1. NaTl-type lithium aluminide, P = 12 GPa: DFT-PBE volume per atom 14 Å^3/atom
2. Ni3Ag3Sn2 in #6, +1.6% axial strain in the [100] direction: DFT-PBEsol volume per atom 15 Å^3/atom
3. HfSnS4 in P-4m2: MACE-MPA-0 (machine-learned potential) volume per atom 22 Å^3/atom
4. VW3 in #65: DFT-PBEsol volume per atom 15 Å^3/atom
5. Ga in Cmce, +0.8% uniaxial strain along [010]: DFT-PBEsol volume per atom 19 Å^3/atom [experiment: unstrained Ga (Cmce): volume = 19.59 Å³/atom (diffraction)]
6. platinum monogermanide in #198: DFT-PBEsol volume per atom 16 Å^3/atom [experiment: PtGe (Pnma): volume = 16.14 Å³/atom (diffraction)]
7. Hf3MoN2 in #38, +3.6% axial strain in the [001] direction: PET-OMat-S (machine-learned potential) volume per atom 15 Å^3/atom
8. Zn2SSe in P3m1, -3.6% biaxial strain in the (0001) plane: SevenNet-0 (machine-learned potential) volume per atom 21 Å^3/atom
9. Sn5Si7 in #156, -0.8% (10-10) biaxial strain: GFN1-xTB (tight binding) volume per atom 26 Å^3/atom
10. Sr2CrMoO8 in #119: DFT (r2SCAN) (remark: doubtful) volume per atom 16 Å^3/atom
11. ordered InSb0.25As0.75 in #156: SevenNet-l3i5 (machine-learned potential) volume per atom 31 Å^3/atom
12. t-hafnium(IV) oxide, P = 2.5 GPa: PET-OMAD-S (machine-learned potential) volume per atom 11 Å^3/atom [experiment: HfO2 (P21/c) at ambient pressure: volume = 11.53 Å³/atom (diffraction)]